Al7W8TcO32 (space group Cm) | r²SCAN+U | modulus of elasticity in shear: 134 GPa | E: 338 GPa
MnCd8Ge7P16 (space group I-4) | r²SCANh | atomic volume: 22.4 A^3/atom
ZnBeGe2N4 (space group Pc) | a hybrid's calculation of manganese's light (HSE06 ΔSCF on r²SCAN+U's structure, scaled to measurement) | E_em(Mn²⁺): 1.994 eV
Pt31IrS32 (space group Immm), (110)-oriented surface | r2SCAN (remark: may be polar) | surface energy per unit area: 1.15 J/m²
V3O2Te4 (space group C2/m) | r²SCAN+rVV10 | energy of exfoliation: 14.8 meV/Å^2 | E_exf (no vdW term): 1.95 meV/Å^2
Pd3Se4 (space group R-3m) | r2SCAN | modulus of elasticity in shear: 7 GPa | E: 19 GPa
cubic lead hafnate | an optimally tuned hybrid (PBE-based, with a spin-orbit correction) | calculated E_g,dir − E_g,fund (OT hybrid functional): 0.00 eV
CsPrHgTe3 (space group Cmcm), neutral mercury vacancy | r²SCAN+rVV10 (remark: 4f moments left out) | net magnetic moment of the vacancy supercell relative to the pristine supercell: 0.00 μB
Mn3WO6 (space group R-3), (11-20)-oriented surface | r²SCAN+U (remark: with the H2O and NH3 split) | cation-site adsorption energy of H2O relative to that of NH3: -0.43 eV
Sb4Se3S3 (space group P21/m), (103)-oriented surface | r2SCAN (remark: on (103), next to S and Sb) | adsorption energy ΔE_ads of H2 dissociated into neighboring fragments, calculated with r2SCAN: 0.45 eV
trivanadium heptoxide (space group I4/mmm) | r2SCAN | theoretical density: 3.80 g/cc | decomposition energy (negative if stable): 3 meV atom⁻¹ | crystal binding energy relative to isolated atoms: 5.92 eV per atom | N(E_F): 0.11 per eV per atom; vs experiment: V3O7 (C2/c): density = 3.58 g/cm³
B2 ZrCo (space group Pm-3m), no spin | r2SCAN | calculated band gap E_g: 0.00 eV
La31Cr (space group Pm-3m) | PBEsol | lowest optical phonon frequency ω_opt(Γ): 4 1/cm | frequency of the highest optical mode at q = 0 neglecting LO–TO splitting: 104 1/cm
Sc2Zr5O13 (space group R3) | r2SCAN | high-frequency dielectric constant ε_∞ (r2SCAN): 4.87
Ca2MnF6 (space group I4/mmm), (101) surface | r²SCAN+U | surface energy per unit area: 0.60 J/m²
boron nitride (space group F-43m) | the study of doping limits (r²SCAN, against HSE06's band edges) | n-type pinning energy below the CBM: 0.08 eV | p-type doping limit relative to the valence band maximum: -0.36 eV
Zr2F (space group P42/mnm), spin-restricted | r2SCAN | theoretical density: 6.38 g/cc | crystal binding energy relative to isolated atoms: 5.30 eV per atom | N(E_F): 0.828 per eV per atom
pyrite-type zinc diselenide | r²SCAN+rVV10 | magnetic moment: 0.00 Bohr magnetons per atom
ScMo2O6 (space group P42/mnm), (100)-oriented surface | r2SCAN | WF: 4.84 eV
Y3SbO6 (space group R3) | HSE06 | calculated band gap E_g: 3.71 eV
P4O3S6 (space group P21/m) | r²SCAN+rVV10 | magnetic moment: 0.00 Bohr magnetons per atom
AgSi15C16 (space group Cm) | r2SCAN | maximum local moment m_max: 0.31 μB | saturation magnetization: 0.00 T | energy change from FM to the most stable non-FM ordering: -16 meV per magnetic atom
Y2Zn17 (space group R-3m) | r2SCAN | bulk elastic modulus: 95 GPa
Rb4BaI6 (space group R-3c) | EOM-CCSD | mean F-center absorption energy (EOM-CCSD): 2.14 eV | EOM-CCSD energy of the lowest component of the F-centre absorption band: 1.91 eV | F-center band splitting (EOM-CCSD): 0.58 eV